Formula & Symmetry & Case & Method & Remark & Result & lab value \\
\hline
thallium hexafluoroantimonate & No. 12 & - & sX-LDA & - & calculated direct gap Eg,dir 5.027 eV & - \\
CaAsO2Cl & No. 11 & - & SevenNet-0 (machine-learned potential) & - & lowest zone-center optical phonon frequency (negative if imaginary) -208.8 1/cm & - \\
LiCaCoH6 & No. 216 & (110)-plane biaxial strain: +2% & DFT (r2SCAN) & - & density ρ 2.357 g/cm^3; mean nearest-neighbour distance 1.709 Å; minimum first-shell coordination distance d_min of Ca 2.365 Å; distance from Ca to its farthest first-shell neighbor 2.439 Å; strain along the (110) plane normal -1.382 % & - \\
BaCu3O4 & No. 65 & +1.5% axial strain in the [001] direction & DFT (LDA) & - & density of electronic states g(E) within roughly 0.2 eV on either side of the Fermi level 0.407 states/eV per atom; highest spin magnetic moment among all atomic sites 0.000 Bohr magnetons & - \\
β-Si3N4 & P63/m & -2% uniaxial strain along [0001] & DFT (PBEsol) & without LO-TO splitting & highest optical phonon frequency at Γ 1060 1/cm & unstrained Si3N4 (P63/m): highest zone-centre phonon 1047 cm⁻¹ (Raman) \\
InSnO3 & No. 162 & - & rVV10 & without LO-TO splitting & highest optical phonon frequency at Γ 652 1/cm & - \\
Cd3Zn2Te5 & No. 160 & - & HSEsol & - & V/N 31.5 Å³/atom & - \\
CoNi2Ga & P4/mmm & -2% uniaxial strain along [001] & DFT (PBEsol) & - & density of electronic states g(E) within roughly 0.2 eV on either side of the Fermi level 1.105 states/eV per atom; average Fermi velocity 2.030 10⁵ m/s; DOS spin polarization near EF -71.62 %; highest spin magnetic moment among all atomic sites 1.267 Bohr magnetons; ΔE vs. the undeformed cell 2.062 meV per atom; σ_uniaxial (tensile > 0) -2.796 GPa & - \\
Cu2GaBSe4 & I-4 & - & DFT (r2SCAN) & - & density ρ 5.626 g/cm^3; mean nearest-neighbour distance 2.211 Å; unit-cell edge length a 5.437 Å; c-axis length 10.45 Å; Ga–neighbour distance averaged over the 4 closest atoms 2.424 Å; B–neighbour distance averaged over the 4 closest atoms 2.090 Å & - \\
Ru2Cu3 & No. 139 & - & DFT (r2SCAN) & - & 300 K lattice-scattering resistivity in the basal plane 18.47 μΩ·cm; 300 K lattice-scattering resistivity along c 80.89 μΩ·cm; electron-phonon coupling strength λ 1.009; conduction-electron mean free path at room temperature 3.049 nm & - \\
CoIn2 & No. 123 & - & DFT (r2SCAN) & - & density of electronic states g(E) within roughly 0.2 eV on either side of the Fermi level 0.629 states/eV per atom; average Fermi velocity 5.127 10⁵ m/s & - \\
BaScGeF & No. 129 & (110)-plane biaxial strain: +1% & BEEF-vdW & - & ΔE vs. the undeformed cell 1.011 meV per atom; average in-plane stress (tensile positive) 0.721 GPa & - \\